First-principles data

Formula & Symmetry & Case & lab value & Method & Result \\
\hline
NbTe$_{4}$ & P4/mcc, tetragonal & +0.75% [001] uniaxial strain & unstrained NbTe4 (P4/mcc): volume 27.67 Å³/atom (diffraction) & PET-OMAD-S+D3(BJ) (machine-learned potential) & cell volume per atom 26.8 A^3/atom \\
BaSiO3 & P212121 & - & - & DFT-r2SCAN & maximum first-shell bond length around barium 3.039 angstrom \\
ordered Mg$_{0.5}$Hg$_{0.5}$PbAs$_{2}$ & I$\bar{4}$, tetragonal & - & - & MACE-MPA-0 (machine-learned potential) & heat of formation 0.03 eV atom⁻¹ \\
face-centered cubic Al & - & - & shear modulus 24.5 GPa (commercial purity, 99.0% Al), Young's modulus 69 GPa (293 K), C11 108 GPa (fcc), C12 62.2 GPa (single crystal, 293 K, isothermal), C44 28 GPa (fcc, single crystal, 298 K), Poisson's ratio 0.33 (fcc) & EAM (force field) & G$_{Hill}$ 25.66 GPa; E$_{VRH}$ 69.08 GPa; elastic stiffness constant C$_{11}$ 104.6 GPa; elastic stiffness constant C$_{12}$ 59.97 GPa; elastic stiffness constant C$_{44}$ 28.16 GPa; VRH Poisson's ratio 0.346 \\
ordered ZrRhSb$_{0.75}$As$_{0.25}$ & P$\bar{4}$3m, cubic & - & - & DFT-HSE06 & theoretical direct gap E$_{g}$,dir 1.635 eV; harmonic average of the effective mass of holes over crystal directions 0.360 m0 \\
Cr3Si-type AlNb$_{3}$ & - & under an applied pressure of 1.5 GPa & - & DFT-HSE06 & N(E) within ~0.2 eV of E$_{F}$ 1.231 states/eV per atom \\
AgRhF$_{6}$ & R$\bar{3}$, rhombohedral & - & - & WC & cell volume per atom 13.6 A^3/atom \\
Sc2O3 & R-3 & - & - & DFT-PBEsol & energy difference ΔE with respect to the R$\bar{3}$c phase 51.81 meV per atom \\